Calculated properties

Sc<sub>3</sub>Ni<sub>2</sub>Cu [P-3m1] by GGA-PBEsol → volume 15.6 Å³/atom
Co<sub>6</sub>PtGe<sub>4</sub> [P3m1] by BEEF-vdW → net magnetic moment 0.35 μB/atom
SrTa2O6 [P4/mmm], -1% biaxial strain in the (001) plane by r²SCAN (remark: doubtful) → hole mass (harmonic mean over directions) 1.422 m_e
ZnAl4As4S [R3m] by HSE06 → formation energy -0.69 eV/atom
zirconium germanate [R-3m] by rigid-ion Morse (force field) → bulk modulus 284 GPa; vs measured: ZrGeO4 (I41/a): bulk modulus 238 GPa
Ga<sub>3</sub>AuO<sub>6</sub> [P-1] by GGA-PBEsol → hole mass (harmonic mean over directions) 2.312 m_e
krypton [Fm-3m], P = 4 GPa by HSE06+D3 → bulk modulus 20 GPa; vs measured: Kr (fcc, Fm-3m) at ambient pressure: bulk modulus 3.5 GPa (0 K, adiabatic)
W<sub>3</sub>Pt<sub>2</sub>Ni [P4/mmm] by r2SCAN+rVV10 → formation energy -0.09 eV/atom
LuGa2 [P6/mmm] by r2SCAN+SOC → volume 18.7 Å³/atom
Sr<sub>2</sub>Ag<sub>2</sub>CoO<sub>2</sub>Se<sub>2</sub> [I4/mmm] by r²SCAN → lattice constant a 4.083 Å, lattice constant c 19.66 Å, density 6.483 g/cm³, mean distance to the nearest neighbour 2.493 Å; vs measured: a = 4.102, c = 19.427 Å (298 K, powder neutron diffraction)
silver(II) hexafluoroantimonate [P-1] by rVV10 → volume 14.5 Å³/atom; vs measured: volume 14.65 Å³/atom (diffraction)
anti-CdI2-type tantalum hemicarbide, biaxial ε<sub>∥</sub> = -1.5%, (10-10) plane by HSE06 → density of states within about 0.2 eV of the Fermi level 0.191 states/eV per atom